ordered HgSe0.5Te0.5 [R-3m, rhombohedral], at 1.5 GPa by GGA-PBE -> volume 26 Å³/atom
Na3Sb [Pmm2, orthorhombic], +0.8% uniaxial strain along [010] by SevenNet-l3i5 (machine-learned potential) -> volume 29 Å³/atom; vs experiment: unstrained Na3Sb (P63/mmc): volume 29.48 Å³/atom (diffraction)
Ca3Mn2Zn2P4 [C2/m, monoclinic] by GGA-PBE -> volume 20 Å³/atom
ordered Sc0.6In0.4N [R-3m, rhombohedral], +1.5% biaxial strain in the (0001) plane by MACE-MPA-0+D3(BJ) (machine-learned potential) -> volume 12 Å³/atom